DFT results

We ran r²SCAN on yttrium monoaluminate (No. 63) and found that its calculated minimum vertical gap between the valence and conduction bands is 4.00 eV.

We ran r2SCAN+rVV10 on cesium strontium chloride (No. 62) and found that its calculated minimum vertical gap between the valence and conduction bands is 6.08 eV.

We ran PBEsol on CoB3S3 (No. 36) and found that its calculated minimum vertical gap between the valence and conduction bands is 1.50 eV.

When RbLiZnO2 (No. 15) is calculated with HSE06, the calculated minimum vertical gap between the valence and conduction bands is 4.08 eV.

When trilithium tantalate (No. 13) is calculated with HSE06, the calculated minimum vertical gap between the valence and conduction bands is 6.16 eV. In experiments on Li3TaO4 (alloy, Fm-3m), the smallest direct gap is 4.95 eV (diffuse reflectance).

When thorium nitride fluoride (No. 166) is calculated with HSE06, the calculated minimum vertical gap between the valence and conduction bands is 3.27 eV.

When perovskite calcium hafnium oxide is calculated with r²SCAN, the calculated minimum vertical gap between the valence and conduction bands is 5.04 eV.

When Cs2Ge2O3 (No. 199) is calculated with HSE06, the calculated minimum vertical gap between the valence and conduction bands is 2.44 eV.

When NaGa2F7 (No. 1) is calculated with r²SCAN, the calculated minimum vertical gap between the valence and conduction bands is 5.43 eV.

We ran r²SCAN on Li2MgTi2N4 (No. 160) and found that its calculated minimum vertical gap between the valence and conduction bands is 1.71 eV.

We ran HSE06 on CrWO6 (P21) and found that its calculated minimum vertical gap between the valence and conduction bands is 3.24 eV.

When InSiS3 (No. 12) is calculated with HSE06+D3, the calculated minimum vertical gap between the valence and conduction bands is 2.92 eV, the volumetric mass density is 3.84 g/cm^3 and the energy above the convex hull of competing phases is -1 meV/atom.

When mercury dichloride (No. 164) is calculated with HSE06, the calculated minimum vertical gap between the valence and conduction bands is 3.40 eV. Experimentally, HgCl2 (Pnma) has a band gap of 4.4 eV.

We ran HSE06 on wurtzite BP (P63mc) and found that its calculated minimum vertical gap between the valence and conduction bands is 3.62 eV. When BP (F-43m) is measured, the smallest direct gap is 4.25 eV (film, photo- and electroreflectance).

We ran HSE06 on PbZrSi2O8 (C2/m) and found that its calculated minimum vertical gap between the valence and conduction bands is 3.05 eV.

When CsSrH3 (No. 221) is calculated with HSE06, the calculated minimum vertical gap between the valence and conduction bands is 3.83 eV.